Computed values

Crystal & Space group & observed & Method & Formation energy [eV per atom] \\
\hline
W$_3$Ba$_2$O$_{10}$ & C2/m, monoclinic & - & r2SCAN+rVV10 & -2.7 \\
Ba3CaTiWO9 & P63mc & - & HSE06 & -3.0 \\
SnY$_3$Se$_2$ & P$\bar{3}$m1, trigonal & - & r²SCAN & -1.6 \\
ordered Cd$_{0.25}$Zn$_{0.75}$Se & I$\bar{4}$2m, tetragonal & - & r²SCAN & -0.8 \\
MnNa$_2$TeO$_6$ & R3, rhombohedral & - & r2SCAN+U & -1.8 \\
SnMn & P6/mmm, hexagonal & - & r²SCAN & 0.0 \\
TaSbO$_5$ & Cc, monoclinic & - & r2SCAN+rVV10 & -2.3 \\
wurtzite-stannite copper cadmium germanium sulfide & Pmn2$_1$, orthorhombic & - & HSEsol & -0.6 \\
h-ditungsten trinitride & - & - & r²SCAN & -0.2 \\
MnTbSi & P4/nmm, tetragonal & - & r²SCAN & -0.7 \\
NiPt$_2$Ge & Fmmm, orthorhombic & - & r²SCAN & -0.3 \\
ordered Mg$_{0.25}$Cd$_{0.5}$Zn$_{0.25}$Te & I$\bar{4}$, tetragonal & - & r2SCAN+rVV10 & -0.6 \\
LiNb10O18 & P21/c & - & r²SCAN & -2.7 \\
CdAg$_2$SiTe$_4$ & I$\bar{4}$2m, tetragonal & - & r2SCAN+rVV10 & -0.2 \\
ZnFe$_4$ & I4/m, tetragonal & - & r²SCAN & 0.0 \\
Mn2Pd4AlSn & R-3m & - & r²SCAN & -0.6 \\
Pd$_6$NbMg & P4/mmm, tetragonal & - & r²SCAN & -0.5 \\
DyFe2SiC & Cmcm & - & r²SCAN & -0.5 \\
Y$_3$LaO$_6$ & Ia$\bar{3}$, cubic & - & HSE06 & -3.6 \\
V$_2$CrS$_4$ & C2/m, monoclinic & - & r²SCAN & -1.2 \\
Ga$_6$AgBa & P4/mmm, tetragonal & - & r²SCAN & -0.3 \\
gallium orthovanadate & I$\bar{4}$, tetragonal & - & HSE06 & -2.2 \\
AlNaP$_2$S$_6$ & Fdd2, orthorhombic & - & r2SCAN+rVV10 & -0.8 \\
Au$_7$Ag$_6$ & R$\bar{3}$m, rhombohedral & - & r²SCAN & 0.0 \\
ZrPd2Cu & I4/mmm & - & r²SCAN & -0.6 \\
ThSiO4 & I41/amd & formation enthalpy = -2144 kJ/mol (powder, 298 K, oxide melt solution calorimetry) & r2SCAN+rVV10 & -3.7 \\
GaZn$_2$O$_2$N & Cmc2$_1$, orthorhombic & - & HSE06+D3 & -1.2 \\
NaSnF5 & C2/c & - & r²SCAN & -2.8 \\
BiGdO$_3$ & R$\bar{3}$, rhombohedral & - & r²SCAN & -2.5 \\
La4In2O & I4/mmm & - & r²SCAN & -1.2 \\
AuSiP & R3m, rhombohedral & - & r2SCAN+rVV10 & -0.2 \\
Tl2CoF5 & P4/mmm & - & r²SCAN & -2.1 \\